DFT results

SevenNet-l3i5 (machine-learned potential) predicts that SbB$_{2}$N$_{3}$ (space group Cmc2$_{1}$, #36) (remark: without LO-TO splitting) has a highest phonon wavenumber at q = 0 (without LO–TO splitting) of 997 cm-1.
DFT (LDA) predicts that Ge$_{7}$C (space group P3m1, #156) (remark: without LO-TO splitting) has a highest phonon wavenumber at q = 0 (without LO–TO splitting) of 645 cm-1.
DFT-r2SCAN predicts that SnGe (space group F-43m) (remark: without LO-TO splitting) has a highest phonon wavenumber at q = 0 (without LO–TO splitting) of 236 cm-1.
DFT-PBEsol gives FeCO$_{3}$ (iron(II) carbonate) (space group R$\bar{3}$c, #167) (at 5 GPa) (remark: without LO-TO splitting) a highest phonon wavenumber at q = 0 (without LO–TO splitting) of 1386 cm-1.
PET-OMat-S (machine-learned potential) gives Al$_{8}$Ni$_{4}$Y (space group I4/mmm, #139) (remark: without LO-TO splitting) a highest phonon wavenumber at q = 0 (without LO–TO splitting) of 396 cm-1.
MACE-MPA-0 (machine-learned potential) gives MoTi$_{2}$HfSi$_{4}$ (space group Pmm2, #25) (remark: without LO-TO splitting) a highest phonon wavenumber at q = 0 (without LO–TO splitting) of 362 cm-1.
SevenNet-l3i5 (machine-learned potential) gives MnCa4S5 (space group P-6m2) (remark: without LO-TO splitting) a highest phonon wavenumber at q = 0 (without LO–TO splitting) of 354 cm-1.
PET-OMat-S (machine-learned potential) gives Ir$_{3}$TaO$_{8}$ (space group Cmmm, #65) (remark: without LO-TO splitting) a highest phonon wavenumber at q = 0 (without LO–TO splitting) of 784 cm-1.
DFT-PBEsol gives NbMo (space group R-3m) (remark: without LO-TO splitting) a highest phonon wavenumber at q = 0 (without LO–TO splitting) of 234 cm-1.
DFT-r2SCAN predicts that Y$_{4}$As$_{2}$Se$_{3}$ (space group P$\bar{6}$m2, #187) (remark: without LO-TO splitting) has a highest phonon wavenumber at q = 0 (without LO–TO splitting) of 243 cm-1.
PET-MAD-S 1.6 (machine-learned potential) gives an isolated sheet of Sc$_{2}$Te$_{3}$ (scandium sesquitelluride) (remark: without LO-TO splitting) a highest phonon wavenumber at q = 0 (without LO–TO splitting) of 251 cm-1.
MACE-MPA-0 (machine-learned potential) gives SnZrBa$_{2}$O$_{6}$ (space group P4/mmm, #123) (remark: without LO-TO splitting) a highest phonon wavenumber at q = 0 (without LO–TO splitting) of 687 cm-1.
CHGNet 0.3.0 (machine-learned potential) predicts that Li2BiNbO6 (space group R-3) (remark: without LO-TO splitting) has a highest phonon wavenumber at q = 0 (without LO–TO splitting) of 741 cm-1.
MACE-MPA-0 (machine-learned potential) predicts that Nb$_{2}$ZrCN$_{2}$ (space group P$\bar{3}$m1, #164) (remark: without LO-TO splitting) has a highest phonon wavenumber at q = 0 (without LO–TO splitting) of 493 cm-1.
MACE-MPA-0 (machine-learned potential) gives TiZr$_{2}$HfO$_{8}$ (space group I$\bar{4}$2m, #121) (remark: without LO-TO splitting) a highest phonon wavenumber at q = 0 (without LO–TO splitting) of 720 cm-1.
DFT-PBEsol predicts that Al$_{4}$PSb$_{3}$ (space group Pmm2, #25) (remark: without LO-TO splitting) has a highest phonon wavenumber at q = 0 (without LO–TO splitting) of 393 cm-1.
PET-OMat-S (machine-learned potential) gives ZnCd$_{2}$MgS$_{4}$ (space group P3m1, #156) (remark: without LO-TO splitting) a highest phonon wavenumber at q = 0 (without LO–TO splitting) of 355 cm-1.
PET-OMAD-S (machine-learned potential) predicts that NbTi$_{4}$N$_{5}$ (space group C2/m, #12) (remark: without LO-TO splitting) has a highest phonon wavenumber at q = 0 (without LO–TO splitting) of 604 cm-1.
DFT-PBEsol gives BiOF (bismuthyl fluoride) (space group R$\bar{3}$m, #166) (-3.6% biaxial strain in the (0001) plane, other dimensions held) (remark: without LO-TO splitting) a highest phonon wavenumber at q = 0 (without LO–TO splitting) of 475 cm-1.
PET-OMAD-S (machine-learned potential) predicts that WSe$_{3}$ (tungsten triselenide) (space group Pm$\bar{3}$m, #221) (remark: without LO-TO splitting) has a highest phonon wavenumber at q = 0 (without LO–TO splitting) of 250 cm-1.
rev-vdW-DF2 gives WMoTe4 (space group P-6m2) (remark: without LO-TO splitting) a highest phonon wavenumber at q = 0 (without LO–TO splitting) of 283 cm-1.
DFT-PBEsol gives GeO$_{2}$ (germanium(IV) oxide) (space group I4$_{1}$/amd, #141) (remark: without LO-TO splitting) a highest phonon wavenumber at q = 0 (without LO–TO splitting) of 797 cm-1. Experiment gives GeO2 (rutile-type, P42/mnm) a highest zone-centre phonon of 873 cm⁻¹ (300 K, micro-Raman spectroscopy).
rigid-ion Morse (force field) predicts that Ba2TiSnO6 (space group Fm-3m) (remark: without LO-TO splitting) has a highest phonon wavenumber at q = 0 (without LO–TO splitting) of 797 cm-1.
DFT-PBEsol predicts that Sc$_{2}$YN$_{3}$ (space group I4/mmm, #139) (+2.4% biaxial strain in the (001) plane, other dimensions held) (remark: without LO-TO splitting) has a highest phonon wavenumber at q = 0 (without LO–TO splitting) of 579 cm-1.